Simulation summary

compound & symmetry & case & functional & remark & computed band gap [eV] & experiment \\
\hline
ScAgIn2 & P4/mmm & P4/mmm order with 33% unlike pairs & r2SCAN & - & 0.0 & - \\
CaCrRh$_2$ & P4/mmm, tetragonal & - & PBEsol & - & 0.0 & - \\
LiGaS$_2$ & Fdd2, orthorhombic & - & PBEsol & - & 2.9 & LiGaS2 (orthorhombic Pna21): band gap 4.15 eV (single crystal, optical absorption) \\
TaCo & Pm-3m & -1% biaxial strain in the (001) plane & LDA & not the ground state & 0.0 & - \\